Calculated properties

Crystal & Symmetry & System & experiment & Method & Result \\
\hline
disilyl telluride & P$\bar{1}$ & - & - & r2SCAN+D4 & E$_{form}$ 0.0 eV/atom \\
BaSrPI & R$\bar{3}$m & - & - & DFT-r2SCAN & volume per atom 38 Å3/atom \\
Mg2FeH4 & Cmcm & - & - & DFT-r2SCAN & volume per atom 9 Å3/atom \\
KMoSe$_{2}$ & Fd$\bar{3}$m & - & - & DFT-PBE & total magnetic moment per atom 0.0 μB per atom \\
NaFe$_{2}$VS$_{4}$ & Cm & element: Fe & - & r2SCAN+U+V & average linear-response Hubbard U (r2SCAN) 5.61 eV; r2SCAN linear-response inter-site V averaged over the ligands 0.37 eV \\
RbBaAlF$_{6}$ & P3m1 & - & - & r2SCAN+rVV10 & calculated band gap 8.8 eV \\
BiNbO4 & Pnc2 & - & BiNbO4 (P-1): volume 13.55 Å³/atom (diffraction) & DFT-r2SCAN & volume per atom 14 Å3/atom \\
YPd$_{2}$Al$_{3}$ & P6/mmm & - & - & the RPA on formation and cohesion (on PBEsol's orbitals) & formation energy in the random phase approximation -0.89 eV/atom; cohesive energy in the random-phase approximation 4.34 eV/atom \\
LiPd$_{2}$ScTe$_{2}$ & P$\bar{4}$m2 & - & - & DFT-r2SCAN & volume per atom 21 Å3/atom \\
Ag$_{3}$Co$_{2}$F$_{7}$ & P1 & start: HSE06 & - & spin-polarised G₀W₀@HSE06 (with PBE+U's spin-orbit coupling added) & SOC-corrected G₀W₀ bandgap (HSE06 starting point) 3.88 eV; conduction band edge spin splitting (HSE06+G0W0 with SOC) 0.00 eV; energy of the lowest unoccupied d state above the CBM (G0W0 on HSE06, with SOC) 2.97 eV \\
AlOBr & Pmmn & - & - & rev-vdW-DF2 & density ρ 4.08 g cm⁻³; energy relative to the most stable decomposition products 45 meV/atom \\
lithium antimonide & Fm$\bar{3}$m & - & band gap 1.25 eV (β) & DFT-HSE06 & calculated band gap 1.2 eV \\
LaPdAu & Pnma & - & - & DFT-r2SCAN & E$_{form}$ -0.9 eV/atom \\
Sr$_{2}$TaO$_{3}$N & I4mm & - & - & r2SCANh & total magnetic moment per atom 0.0 μB per atom \\
NdAlO$_{2}$S & Pmmn & - & - & DFT-PBE & E$_{form}$ -2.6 eV/atom \\
Y$_{2}$Te$_{2}$S & R$\bar{3}$m & start: HSE06 & - & G₀W₀@HSE06 & minimum direct G0W0 band gap (HSE06 starting point) 2.17 eV; E$_{g}$^dir − E$_{g}$ (HSE06+G0W0) 0.62 eV \\